Task: estimate the DFT-r2SCAN result for the titanium nickel antimonide Ti4Ni5Sb4 (space group P-43m).
Answer: net magnetization 0.00 μB per atom

Task: estimate the an optimally tuned hybrid with spin-orbit coupling result for delafossite copper aluminum oxide (space group R-3m).
Answer: calculated band gap 4.03 eV

Q: What does r2SCAN+rVV10 give for copper silver selenide (space group P2_12_12_1)?
A: The average volume per atom is 18.6 Å³ per atom.
As measured, AgCuSe (Pmmn) has a volume of 17.57 Å³/atom (diffraction).

Q: What does DFT-r2SCAN give for the manganese iron selenide Mn6Fe3Se10 (space group C222)?
A: The max. atomic moment is 4.23 Bohr magnetons, the magnetisation μ0M is 0.40 T, the spin polarization ratio at the Fermi energy (absolute value) is 100 % and the min(E_non-FM) − EFM is -218 meV per magnetic atom.

Task: estimate the r2SCAN+rVV10 result for the manganese protactinium oxide MnPa2O6 (space group Immm).
Answer: max. atomic moment 4.37 Bohr magnetons, magnetisation μ0M 0.00 T and min(E_non-FM) − EFM -6 meV per magnetic atom

Task: estimate the HSEsol result for Tl2GeS3 (space group P-1).
Answer: formation energy -0.44 eV atom⁻¹

Q: What does DFT-r2SCAN give for the sodium chromium hydride NaCrH4 (space group P-42_1m)?
A: The formation energy is -0.08 eV atom⁻¹.

Task: estimate the DFT-r2SCAN result for intermetallic GdZn2 (space group Imma).
Answer: net magnetization 2.58 μB per atom

Q: What does DFT-r2SCAN give for intermetallic PdAu3Bi2 (space group R-3m)?
A: The average volume per atom is 21.1 Å³ per atom.

Q: What does r2SCAN+U give for the beryllium manganese iodide Be2MnI6 (space group Ibam)?
A: The calculated band gap is 3.57 eV.

Task: estimate the DFT-r2SCAN result for Na2Li2SrP2 (space group R-3m).
Answer: formation energy -0.82 eV atom⁻¹

Q: What does r2SCAN+U give for LiVPO3F4 (space group P1)?
A: The formation energy is -2.78 eV atom⁻¹.